GGA-PBEsol predicts that Ba<sub>2</sub>ZrSnO<sub>6</sub> (Fm-3m) (pressure: 3 GPa) has a theoretical smallest valence-to-conduction band gap at the same k-point of 4.428 eV. Experimentally, BaZr0.5Sn0.5O3 (alloy, Pm-3m) at ambient pressure has a band gap of 4.2 eV (UV-vis diffuse reflectance at room temperature).
PET-OMat-S (machine-learned potential) predicts that Co<sub>3</sub>PtMn<sub>4</sub> (Im-3m) has an incompressibility of 207 GPa.
HSE predicts that PtCuAl<sub>4</sub> (R-3m) has a formation enthalpy of -0.59 eV/atom.
HSE12s predicts that cobalt arsenide sulfide (Pmn2<sub>1</sub>) has a theoretical smallest valence-to-conduction band gap at the same k-point of 2.046 eV.
HSE predicts that K<sub>2</sub>AuAs (Cmcm) has an effective mass of electrons of 0.32 m_e.
r2SCAN+rVV10 predicts that MoRh<sub>2</sub> (Immm) has a DOS near E<sub>F</sub> (about ±0.2 eV) of 1.017 states/eV per atom and an average band velocity magnitude at E<sub>F</sub> of 4.047 10⁵ m/s.
r²SCAN predicts that YTeH (P-6m2) has a formation enthalpy of -1.35 eV/atom.
LDA predicts that GeSb<sub>2</sub>S<sub>4</sub> (R-3m) (-1% (0001) biaxial strain) has a theoretical smallest valence-to-conduction band gap at the same k-point of 0.433 eV.
GGA-PBEsol gives MgLaNi<sub>2</sub>Si<sub>2</sub> (P-3m1) (remark: without LO-TO splitting) a top zone-centre optical mode of 358 cm-1.
r²SCAN predicts that ordered CsLiSe<sub>0.5</sub>Te<sub>0.5</sub> (P4mm) has a direction-averaged hole mass m<sub>h</sub> (harmonic mean) of 0.911 m_e.
MACE-MPA-0 (machine-learned potential) gives ordered Sr<sub>0.5</sub>Ca<sub>0.5</sub>ScPO (Pm) a formation enthalpy of -2.17 eV/atom.
OFR2 predicts that Hf2TaN (Cmmm) has a V/N of 15.9 Å³/atom.